{"formula": "TiZr₂S₂Se₄", "sg": "C2/m", "case": "+1.5% biaxial strain parallel to (010)", "xc": "rVV10", "cell volume per atom [Å³/atom]": 24.5}
{"formula": "Zn₂ScIn₃O₈", "sg": "R3̄m", "xc": "PBEsol+U", "cell volume per atom [Å³/atom]": 12.2}
{"formula": "Rh6ZnGaSn4", "sg": "P6/mmm", "xc": "MACE-MPA-0 (machine-learned potential)", "cell volume per atom [Å³/atom]": 19.3}
{"formula": "TiAgAl", "sg": "P6₃/mmc", "xc": "EAM (force field)", "remark": "doubtful: it relaxed to a cell whose proportions differ from the given one's by over 8%", "cell volume per atom [Å³/atom]": 18.0}
{"formula": "La₃CuGe₃", "sg": "Imm2", "case": "-3% biaxial strain parallel to (001)", "xc": "DFT (r2SCAN)", "cell volume per atom [Å³/atom]": 24.0}
{"formula": "AlNbO₄", "sg": "F4̄3m", "case": "at a pressure of 2 GPa", "xc": "DFT-PBEsol", "cell volume per atom [Å³/atom]": 23.2}
{"formula": "Rb₂NbCl₆", "sg": "Fm3̄m", "xc": "DFT (LDA)", "cell volume per atom [Å³/atom]": 24.8}
{"formula": "In₂Ga₂NSb₃", "sg": "P3m1", "xc": "SCAN+rVV10", "cell volume per atom [Å³/atom]": 26.3}
{"formula": "Hf3ZrN", "sg": "Pm-3m", "xc": "vdW-DF-C09", "cell volume per atom [Å³/atom]": 17.9}
{"formula": "Ag2CdSnSTe3", "sg": "Cm", "case": "-1% uniaxial strain along [010]", "xc": "DFT-PBEsol", "cell volume per atom [Å³/atom]": 30.2}
{"formula": "SrCaS₂", "sg": "P4/mmm", "case": "+3% biaxial strain parallel to (001)", "xc": "r2SCAN+D3(BJ)", "cell volume per atom [Å³/atom]": 26.4}
{"formula": "stishovite (SiO2)", "sg": "P42/mnm", "case": "-1% uniaxial strain along [100]", "experiment": "unstrained SiO2 (P42/mnm): volume 7.77 Å³/atom (diffraction)", "xc": "BKS (force field)", "cell volume per atom [Å³/atom]": 7.6}
{"formula": "SiSn₃O₈", "sg": "C2/m", "xc": "DFT (LDA)", "cell volume per atom [Å³/atom]": 10.7}
{"formula": "Sr4ZrPb3O12", "sg": "P-1", "case": "-0.8% biaxial strain in the (010) plane", "xc": "r2SCAN+SOC", "cell volume per atom [Å³/atom]": 14.3}
{"formula": "BTe", "sg": "P3̄m1", "xc": "r2SCAN+rVV10", "cell volume per atom [Å³/atom]": 21.2}
{"formula": "Sn₂Si₂CGe₃", "sg": "Amm2", "xc": "DFT (r2SCAN)", "cell volume per atom [Å³/atom]": 21.5}
{"formula": "Fe₆Ni₃Si₂Ge", "sg": "Imm2", "xc": "DFT (r2SCAN)", "cell volume per atom [Å³/atom]": 11.3}
{"formula": "Zr3ZnPtNiAl3", "sg": "P-6", "xc": "DFT-PBEsol", "cell volume per atom [Å³/atom]": 16.7}
{"formula": "CdHg₅Te₆", "sg": "P31m", "xc": "DFT-PBEsol", "cell volume per atom [Å³/atom]": 34.5}
{"formula": "D022-Mn₃Ga", "sg": "I4/mmm", "xc": "r2SCAN+rVV10", "cell volume per atom [Å³/atom]": 13.1}
{"formula": "La2C2P4ClF", "sg": "Pm", "xc": "PET-MAD-S 1.6 (machine-learned potential)", "cell volume per atom [Å³/atom]": 22.2}
{"formula": "CuAl₃P₂Se₂", "sg": "P4̄m2", "xc": "DFT-PBEsol", "cell volume per atom [Å³/atom]": 20.9}
{"formula": "CoNiIr4", "sg": "P4/mmm", "xc": "r2SCAN+rVV10", "cell volume per atom [Å³/atom]": 13.0}
{"formula": "BeZnGe₂N₄", "sg": "I4̄", "xc": "DFT (r2SCAN)", "cell volume per atom [Å³/atom]": 10.3}